Computed values

## rhombohedral AlSc$_{4}$Y$_{2}$N$_{7}$ (space group #166)
HSE06 results
theoretical largest energy gap near the Fermi level: 1.020 eV
theoretical gap between the highest occupied and lowest unoccupied levels: 1.020 eV

## monoclinic Zn$_{2}$HgTe$_{3}$ (space group #9), point defect Cu$_{\mathrm{Zn}}$ (site 2 of 2), substituted fraction x = 1/12
HSE06 results
theoretical largest energy gap near the Fermi level: 1.224 eV
theoretical gap between the highest occupied and lowest unoccupied levels: 0.000 eV

## rhombohedral PbSnO$_{3}$ (lead metastannate) (space group #167), point defect Si$_{\mathrm{Sn}}$, substituted fraction x = 1/6
HSE06 results
theoretical largest energy gap near the Fermi level: 2.846 eV
theoretical gap between the highest occupied and lowest unoccupied levels: 2.846 eV
observed: undoped PbSnO3 (Fd-3m): band gap 2.8 eV (powder, UV-vis diffuse reflectance)

## orthorhombic WYN$_{3}$ (space group #26), point defect N$_{\mathrm{i}}^{0}$, 30-atom simulation cell
DSH results
theoretical largest energy gap near the Fermi level: 1.988 eV
theoretical gap between the highest occupied and lowest unoccupied levels: 1.988 eV
net spin magnetization integrated over the cell: 1 μ_B
largest atomic spin magnetic moment: 0.276 μ_B

## monoclinic V$_{3}$Zn$_{2}$O$_{8}$ (space group #12)
r²SCAN+D3(BJ)-ATM results
remark: doubtful
theoretical largest energy gap near the Fermi level: 1.204 eV

## cubic Gd$_{2}$Ti$_{2}$O$_{7}$ (gadolinium titanate) (space group #227)
HSE06 results
theoretical largest energy gap near the Fermi level: 4.471 eV
theoretical gap between the highest occupied and lowest unoccupied levels: 4.471 eV
largest atomic spin magnetic moment: 6.909 μ_B
observed: band gap 3.5 eV (cubic pyrochlore), ordered moment 6.7 μB (for Gd, give or take 0.1, the largest, on the ordered three quarters of sites, at 0.03 K, by neutron diffraction, on a powder)

## rhombohedral ZnHg$_{2}$MgTe$_{4}$ (space group #160)
HSE06 results
theoretical largest energy gap near the Fermi level: 0.745 eV
theoretical gap between the highest occupied and lowest unoccupied levels: 0.745 eV

## tetragonal Zn$_{5}$Hg$_{2}$Te$_{7}$ (space group #119)
HSE06 results
theoretical largest energy gap near the Fermi level: 1.192 eV
theoretical gap between the highest occupied and lowest unoccupied levels: 1.192 eV

## InGaZnO4 (space group R3m)
PBEsol results
theoretical largest energy gap near the Fermi level: 1.172 eV
theoretical gap between the highest occupied and lowest unoccupied levels: 1.172 eV
observed: InGaZnO4 (R-3m): band gap 3.27 eV (powder, optical gap)

## trigonal Mg$_{2}$SiO$_{4}$ (magnesium orthosilicate) (space group #164), point defect Ag$_{\mathrm{Si}}$, substituted fraction x = 1/4
BLYP results
theoretical largest energy gap near the Fermi level: 3.035 eV
theoretical gap between the highest occupied and lowest unoccupied levels: 0.509 eV
observed: undoped Mg2SiO4 (forsterite, Pnma): band gap 8.7 eV (300 K, normal-incidence specular reflectance)

## K2ZnSi2O6 (space group C222_1, #20)
DD-r²SCANH results
theoretical largest energy gap near the Fermi level: 8.318 eV
theoretical gap between the highest occupied and lowest unoccupied levels: 8.318 eV

## NiAs-type magnesium telluride (space group #194), point defect Si$_{\mathrm{Mg}}$, dopant: Si, 12.5%
HSE06 results
theoretical largest energy gap near the Fermi level: 1.531 eV
theoretical gap between the highest occupied and lowest unoccupied levels: 1.531 eV
observed: undoped MgTe (phase not stated): band gap 3.49 eV

## hexagonal Ba$_{7}$F$_{12}$Cl$_{2}$ (space group #174)
HSE06 results
theoretical largest energy gap near the Fermi level: 7.591 eV
theoretical gap between the highest occupied and lowest unoccupied levels: 7.591 eV

## monoclinic HgCd$_{2}$Mg$_{3}$S$_{6}$ (space group #8), point defect Cu$_{\mathrm{Cd}}$ (site 2 of 2), substituted fraction x = 1/6
PBEsol results
theoretical largest energy gap near the Fermi level: 1.280 eV
theoretical gap between the highest occupied and lowest unoccupied levels: 0.000 eV

## orthorhombic Ba$_{2}$Se$_{3}$ (space group #36)
HSE06 results
theoretical largest energy gap near the Fermi level: 2.308 eV
theoretical gap between the highest occupied and lowest unoccupied levels: 2.308 eV

## monoclinic Pb$_{6}$S$_{5}$ (space group #12), point defect Tl$_{\mathrm{Pb}}$ (site 2 of 2), substituted fraction x = 1/18
HSE06 results
theoretical largest energy gap near the Fermi level: 0.361 eV
theoretical gap between the highest occupied and lowest unoccupied levels: 0.000 eV